AuBi in #70 was studied in r²SCAN+SOC (remark: doubtful: it includes the strain energy of another functional's geometry), where its formation energy equals 0.08 eV per atom. The (110) face of In3Se4 in #12 (film thickness 7.6 Å) was studied in HSE03 (remark: doubtful: it includes the strain energy of another functional's geometry), where its surface energy equals 0.16 J/m². The (001) face of AgCu3In in #2 (film thickness 12.1 Å) was studied in LDA, where its work function equals 4.52 eV. In the lab, undoped MnGa2Se4 (defective chalcopyrite, I-4) shows a band gap of 2.67 eV (single crystal, 0 K, temperature-dependent optical absorption). Within DSH, Cr_Mn in defect chalcopyrite manganese gallium selenide (1/5 substitution) is found to have a calculated widest gap near the Fermi level of 2.667 eV, a calculated gap between filled and empty levels of 2.667 eV, a net spin moment of the cell of 24 μB and a largest spin moment on one atom of 4.660 μB. Experimentally, undoped Y2O3 (Ia-3) has a band gap of 5.6 eV (approximate). Within HSE06, Si substituting for O in cubic Y2O3 in Ia-3 (1 in 24) is found to have a calculated widest gap near the Fermi level of 2.489 eV and a calculated gap between filled and empty levels of 2.348 eV. Within rVV10, the (100) face of Ge3PtSr in #107 (film thickness 6.7 Å) (remark: doubtful) is found to have a density of states within about 0.2 eV of the Fermi level of 0.471 states/eV per atom. Within HSEsol, the (110) surface of Pb3ZnSTe3 in Amm2 (10.3 Å film) (remark: doubtful: it includes the strain energy of another functional's geometry) is found to have a surface energy of 0.38 J/m². As substituting for Sb (next to 3 K and 8 Rb) in Rb4KNaSb2 in P-6m2 (1 in 8) was studied in HSEsol, where its calculated widest gap near the Fermi level equals 0.607 eV and its calculated gap between filled and empty levels equals 0.607 eV. Within HSE06, the (11-20) surface of AsTe2 in P-3m1 (14.5 Å film) (remark: doubtful: it includes the strain energy of another functional's geometry) is found to have a surface energy of 0.19 J/m². P_N (next to 2 Fe) in Ca2FeN2 in #12 (1/12 substitution) was studied in PBEsol (remark: not the ground state), where its substitution energy equals 0.78 eV. The (110) face of BaIr4La8 in #12 (film thickness 12.3 Å) was studied in N12, where its work function equals 2.30 eV. Within r²SCAN+rVV10, neutral Se_Pt (site 4 of 4) in Pt4SSe5Te2 in #1 (24-atom supercell) is found to have a mean outward shift of the defect site's first shell of neighbours of 0.152 Å and a largest shift of a host atom of 0.170 Å. MoIr2 in I41/amd was studied in SevenNet-l3i5 (machine-learned potential), where its volume equals 14.9 Å³ per atom. The (100) surface of Ag2AlBO4 in I-4 (12.0 Å film) was studied in LDA, where its ionization potential equals 5.84 eV. Within PBEsol, neutral Zr_Ir in GaIrZr4 in #97 (24-atom supercell) is found to have a density of states within about 0.4 eV of the Fermi level of 1.051 states/eV per atom. Within r2SCAN, neutral V_As in ordered InAs0.25Sb0.75 in #25 (32-atom supercell) is found to have a mean outward shift of the defect site's first shell of neighbours of -0.342 Å and a largest shift of a host atom of 0.628 Å.